DFT results

We ran r²SCAN on Hf6C5O (space group C2/m) and found that its crystallographic density Dx is 12.81 g cm⁻³, its formation energy ΔEcp relative to the most competing phases is -4 meV/atom, its cohesive energy per atom is 8.01 eV per atom and its density of states at the Fermi level is 0.18 per eV per atom.
When the (211) surface of ZrCu2Cd (space group Fm-3m) is calculated with r²SCAN, the E_vac − EF is 3.97 eV.
We ran r2SCAN+rVV10 on SrMn2Sb2 (space group P-3m1) and found that its bulk modulus is 46 GPa.
We ran r²SCAN on ordered In0.5Ga0.5Br2 (space group P2/c) and found that its r2SCAN-calculated ε_inf is 3.80.
When a neutral Al vacancy defect (Vac_{Al}) in CaPtAl2 (space group Cmcm) (Al-rich) is calculated with r²SCAN, the formation enthalpy is 2.12 eV.
We ran r²SCAN on a L10 PdZn(110) slab (space group P4/mmm) and found that its surface energy γ is 1.50 J/m^2.
When protactinium(V) oxybromide (PaOBr3) (space group C2/m) is calculated with r2SCAN+rVV10, the magnetic moment per atom is 0.00 μ_B/atom.
We ran DD-RSH-CAM with spin-orbit coupling on Mg5SeS4 (space group I4/mmm) and found that its calculated band-gap energy is 4.05 eV.
We ran r²SCAN on V3Te2 (space group I4/mmm) and found that its modulus of elasticity in shear is 22 GPa and its modulus of elasticity is 56 GPa.
When TlCrO3 (space group Pnma) is calculated with r2SCAN+U+rVV10, without spin-orbit coupling, over all directions, the average electron effective mass is 0.38 m_e.
When an In3Se4(0001) slab (space group R-3m) is calculated with r2SCAN+rVV10, the surface energy γ is 0.13 J/m^2.
When MgHg2Se3 (space group Cc) is calculated with r2SCAN+rVV10, the crystallographic density Dx is 6.56 g cm⁻³, the formation energy ΔEcp relative to the most competing phases is 36 meV/atom and the cohesive energy per atom is 2.52 eV per atom.
We ran r²SCAN on the H interstitial (H_{i}) in α-vanadium hemicarbide and found that its H binding energy (one added atom) is 0.55 eV, its excess volume of the cell with one added H atom over the pristine cell is 0.6 Å³ and its H-induced change in net cell magnetic moment (one atom added) is 0.00 μB.
We ran r²SCAN on HfRhGa2 (space group I4mm) and found that its magnetic moment per atom is 0.00 μ_B/atom.
When AgIn8As7S32 (space group P1) is calculated with r2SCAN+rVV10, the crystallographic density Dx is 3.54 g cm⁻³, the formation energy ΔEcp relative to the most competing phases is 167 meV/atom and the cohesive energy per atom is 3.23 eV per atom.
We ran r²SCAN on Dy4Hg (space group R-3m) and found that its crystallographic density Dx is 9.87 g cm⁻³ and its density of states at the Fermi level is 1.58 per eV per atom.
When Ba8AlRh7F40 (space group P-1) is calculated with r²SCAN, the bulk modulus is 56 GPa.
We ran a fit to the RPA's screening (on r2SCAN's bands) on Ba3In2O6 (space group I4/mmm) and found that its inverse screening radius is 1.35 Å⁻¹.
When α-Zn2V2O7 (space group C2/c) is calculated with r2SCAN+rVV10, the magnetic moment per atom is 0.00 μ_B/atom.
When Ti9C2O4 (space group P-3c1) is calculated with r²SCAN, the elongation of the Wulff shape is 1.09, the flatness of the Wulff polyhedron is 1, the Wulff area ratio A_{hkl}/A_total for the dominant form is 41.5 %, the area-weighted mean surface energy from the Wulff construction is 2.04 J/m^2, the E_f of a 5 nm nanoparticle is -1.629 eV per atom and the equilibrium crystal shape (ECS) sphericity Ψ is 0.96.
When Ba16O15Te (space group Im-3m) is calculated with r2SCAN0, the calculated band-gap energy is 3.82 eV.
When BaZn2V2O8 (space group P-3) is calculated with r2SCAN+U, the bulk modulus is 72 GPa.
When the (120) surface of BaCaTi2O6 (space group Amm2) is calculated with r²SCAN, the surface energy γ is 1.21 J/m^2.
When a neutral K vacancy defect (Vac_{K}) in KAuHg (space group C2/m) (K-rich) is calculated with r²SCAN, the formation enthalpy is 1.56 eV.
We ran r²SCAN on the (001) surface of SrMgAs2O7 (space group P21/c) and found that its surface energy γ is 0.82 J/m^2.
We ran r²SCAN on TiWB (space group Fmmm) and found that its crystallographic density Dx is 10.99 g cm⁻³, its formation energy ΔEcp relative to the most competing phases is 80 meV/atom, its cohesive energy per atom is 6.82 eV per atom and its density of states at the Fermi level is 0.60 per eV per atom.
When YPt2Al2 (space group I4/mmm) (species: O2) is calculated with r²SCAN, the energy released on O2 uptake is 10.90 eV per molecule and the first-step O2 uptake by mass is 2.7 %.
We ran r²SCAN on cubic boron monoarsenide and found that its volume is 13.7 Å³ per atom. In the lab, BAs (F-43m) shows a volume of 13.63 Å³/atom (diffraction).
We ran GGA-PBEsol on a Zr2CoP(111) slab (space group P21/m) (no spin) and found that its E_vac − EF is 4.02 eV.
When Au3SnP7 (space group P21/m) is calculated with r²SCAN, the crystallographic density Dx is 7.19 g cm⁻³, the formation energy ΔEcp relative to the most competing phases is -9 meV/atom and the cohesive energy per atom is 3.52 eV per atom.
We ran r²SCAN on a Cu21Ag19(011) slab (space group P1) and found that its surface energy γ is 1.15 J/m^2.
When ordered SiSe0.5S0.5 (space group Pmc21) is calculated with r2SCAN+D4, the sliding energy barrier is 6.23 meV Å⁻² and the energy barrier for interlayer sliding at the more resistant gap if two exist is 6.23 meV Å⁻².